DFT results

compound; symmetry; case; measured; theory; remark; formation energy per atom [eV per atom]
ZrTa₂N₃; P-3m1; -; -; r2SCAN meta-GGA; doubtful: it includes the strain energy of another functional's geometry; -1.3
MgSnGe₂Sb₄; Cm; -; -; DFT-LDA; -; 0.1
Au₂PdSn₂Sb; P-4m2; -; -; LAK; doubtful: it includes the strain energy of another functional's geometry; 0.1
VTaO₄; Cmc2₁; -; -; DFT (PBEsol); -; -2.5
AlBN2; C2/m; -; -; PET-OMAD-S (machine-learned potential); doubtful: it includes the strain energy of another functional's geometry; -0.9
In4As3Sb; Amm2; -; -; PET-MAD-S 1.6+D3(BJ) (machine-learned potential); -; -0.3
TlNiHf₂F₁₁; P-1; -; -; PBE+U; -; -3.5
La₂ScAlO₆; P4/mmm; -; -; DFT (PBEsol); -; -3.4
SrTiO₃; R3m; -; SrTiO3 (Pm-3m): formation enthalpy -1672.4 kJ/mol (298 K); DFT (PBE); -; -3.1
InPO₄; Cmmm; -; -; DFT (PBE); -; -1.5
PbSi₂Ge₃; I-4m2; -; -; SevenNet-l3i5 (machine-learned potential); -; 0.1
cubic Sr₂NiMoO₆; -; -; Sr2NiMoO6 (I4/m): formation enthalpy -2418 kJ/mol (powder, 298.15 K, drop solution calorimetry); DFT (PBEsol); -; -2.3
CdSnO₂; P4/nmm; -; -; rev-vdW-DF2; -; -1.1
La₂MnHfO₆; P4/mmm; -; -; DFT (PBEsol); -; -3.0
Zr₂N₂O; I4/mmm; -; -; r2SCAN meta-GGA; -; -2.4
EuGaAl3; I-4m2; -; -; SevenNet-l3i5 (machine-learned potential); -; -0.3
LiMnF₃; R-3; -; -; DFT (PBE); not the ground state; -2.6
NaScNi₄Si₂; P-6m2; -; -; PET-OMat-S (machine-learned potential); -; -0.4
TiSn₂S₂Se₄; P3m1; -; -; rev-vdW-DF2; -; -0.6
CaLa₃As₃S; P-6m2; -; -; MACE-MPA-0 (machine-learned potential); -; -1.4
LuWAs₃; R-3c; -; -; TPSS; doubtful: it includes the strain energy of another functional's geometry; -0.2
YSc2AlN4; P2/m; -; -; WC; doubtful: it includes the strain energy of another functional's geometry; -1.7
PdAuSn₈; C222; -; -; PET-OMat-S (machine-learned potential); -; -0.2
Pb2CGe; Cm; -; -; PET-OMat-S (machine-learned potential); -; 0.9
Sr₂CuWO₆; Fm-3m; -; -; DFT (PBEsol); -; -2.3
NbSn₃S₂Se₆; P3m1; -; -; DFT-LDA; doubtful: it includes the strain energy of another functional's geometry; -0.5
ZrPb₄Ge₅; I-4; -; -; r2SCAN meta-GGA; -; 0.3
GaScO₃; Cm; -; -; LAK; doubtful: it includes the strain energy of another functional's geometry; -2.9
Ho₂NiB₆P₄; Pbam; -; -; DFT (PBE); -; -0.1
Ta3WC4; C2/c; -; -; r2SCAN meta-GGA; -; -0.5
6H-SiC; P6₃mc; initial symmetry P63mc, configuration 1; formation enthalpy -65.2 kJ/mol, or -0.338 eV/atom (6H, 298 K); MACE-MPA-0 (machine-learned potential); -; -0.3
Ga₂AlSb₃; Cc; -; -; DFT (PBEsol); -; -0.1